DFT results

Within r2SCAN, Ga1 Mo1 O5 Zn2 (P3m1) is found to have a magnetization M of 0.00 μ_B/atom. TbTiVN4 (Pnma) was studied in r2SCAN, where its ρ$_{calc}$ equals 6.16 g/cc. C3 O6 (P4$_{1}$2$_{1}$2) was studied in optB86b-vdW, where its mean atomic volume equals 12.4 Å^3/atom. As measured, C3 O6 (Pa-3) has a volume of 14.82 Å³/atom (150 K, diffraction). Within PBEsol, the Ni2 Pd4 Y1(131) surface (Cmmm) is found to have an electron work function of 4.30 eV. Ge2 Ru1 (C2/m) was studied in r2SCAN, where its incompressibility equals 158 GPa. Within r2SCAN, ThCuAsSe (P3m1) is found to have a ρ$_{calc}$ of 7.65 g/cc, an E$_{hull}$ (compound itself excluded from the hull) of 66 meV per atom and a cohesive energy (E$_{coh}$) of 4.98 eV per atom. Within r2SCAN, Al2 Fe6 Sc1 Ti2 Y1 (Pm) is found to have an incompressibility of 107 GPa. Mn2 S5 Sc2 (P2$_{1}$) was studied in r2SCAN+rVV10, where its site magnetic moment (max.) equals 4.29 μB, its saturation magnetic polarisation J$_{s}$ equals 0.00 T and its ferromagnetic stabilization energy relative to the lowest competing magnetic order equals -30 meV per magnetic atom. SrLa2ZnO5 (P21/c) was studied in r2SCAN, where its E$_{f}$ equals -3.03 eV per atom. Within r2SCAN+U, Be1 Cu1 O2 (P4$_{2}$/mmc) is found to have an E$_{f}$ of -1.90 eV per atom. Li1 O4 Re1 (C2/m) was studied in r2SCAN, where its mean atomic volume equals 13.7 Å^3/atom. Experiment gives Li1 O4 Re1 (P-1) a volume of 14.47 Å³/atom (diffraction). Ir6 Mn1 W5 (Pmm2) was studied in r2SCAN, where its mean atomic volume equals 14.7 Å^3/atom.